PET-MAD-S 1.6+D3(BJ) (machine-learned potential) gives Li6NbAsO8 (space group P2, No. 3) (+1% uniaxial strain along [010]) a volume of 9 Å³/atom. GGA-PBEsol predicts that Fe5Co2Pd2Ni (space group Amm2, No. 38) (+1% uniaxial strain along [100]) has a volume of 12 Å³/atom. GGA-PBEsol predicts that Fe3Co3Ni2 (space group Pmmm, No. 47) (at 4 GPa) has a volume of 10 Å³/atom. GGA-PBEsol gives BiScO3 (space group R3m, No. 160) (at 2.5 GPa) a volume of 14 Å³/atom. Experiment gives BiScO3 (C2) at ambient pressure a volume of 13.73 Å³/atom (diffraction). PBE+D3 gives GaAlAs2 (space group P3m1) a volume of 23 Å³/atom. MACE-MPA-0 (machine-learned potential) predicts that Ba2ZrSnO6 (space group Fm-3m, No. 225) has a volume of 15 Å³/atom. PBEsol+D3(BJ) predicts that CeB6 (space group Pm-3m, No. 221) has a volume of 10 Å³/atom. In experiments on CeB6 (Pm-3m), the volume is 10.14 Å³/atom (298 K, diffraction). rev-vdW-DF2 predicts that Hf2Sn2PtTe10 (space group P3m1) has a volume of 30 Å³/atom. GGA-PBEsol predicts that SnO2 (space group P6222) has a volume of 23 Å³/atom. Experimentally, SnO2 (P42/mnm) has a volume of 11.92 Å³/atom (diffraction). LAK predicts that AuAg9In2 (space group Cmmm) has a volume of 20 Å³/atom. PBE+D3(BJ) predicts that WSeTe (space group P63mc, No. 186) (+1% uniaxial strain along [11-20]) has a volume of 22 Å³/atom. GGA-PBE gives NaLaPb2O6 (space group Amm2, No. 38) a volume of 16 Å³/atom.